Computed values

* face-centered cubic Au: DFT-PBEsol Debye temperature ΘD from the average sound velocity 146.1 K; vs observed: Debye temperature = 165 K (fcc)
* Be (space group P63/mmc): DFT-PBEsol elastic tensor component C33 381.5 GPa, elastic tensor component C44 166.2 GPa, orientationally averaged unscreened plasma frequency 5.606 eV, ωp (basal plane) 5.995 eV, ħω_p,c 4.731 eV, ρ0λ averaged over transport directions 19.73 10⁻¹⁶ Ω m²; vs observed: C33 = 349 GPa (single crystal), C44 = 162.5 GPa (hcp, single crystal)
* WC-type MoP, +1.6% uniaxial strain along [0001]: DFT-PBEsol phonon-limited basal-plane resistivity at 300 K 11.91 μΩ cm, ρph(300 K) along c 8.635 μΩ cm, electron-phonon coupling parameter 0.277, electronic mean free path ℓ at 300 K 10.91 nm
* Nb2Ti (space group P-3m1, No. 164): MACE-MPA-0 (machine-learned potential) elastic tensor component C44 32.37 GPa, isotropic Poisson ratio (VRH) 0.417, polycrystalline longitudinal sound velocity 4.889 km/s, shear sound speed (polycrystalline) 1.844 km/s, Debye temperature ΘD from the average sound velocity 237.9 K
* nickeline (NiAs) (space group P63/mmc, No. 194), -0.75% uniaxial strain along [0001]: DFT-PBEsol atomic volume 13.8 Å³/atom; vs observed: unstrained NiAs (P63/mmc): volume = 14.07 Å³/atom (diffraction)
* half-Heusler SnAuMg (space group F-43m, No. 216): PET-OMAD-S (machine-learned potential) polycrystalline longitudinal sound velocity 3.635 km/s, shear sound speed (polycrystalline) 1.899 km/s, Debye temperature ΘD from the average sound velocity 225.8 K
* CaCu5 (space group P6/mmm): DFT-PBEsol elastic tensor component C33 201.8 GPa, elastic tensor component C44 50.91 GPa, isotropic Poisson ratio (VRH) 0.309, polycrystalline longitudinal sound velocity 4.952 km/s, shear sound speed (polycrystalline) 2.602 km/s, Debye temperature ΘD from the average sound velocity 354.8 K
* LaKO2 (space group R-3m, No. 166): rSCAN (remark: doubtful) hole eff. mass (directional harmonic avg.) 1.564 mₑ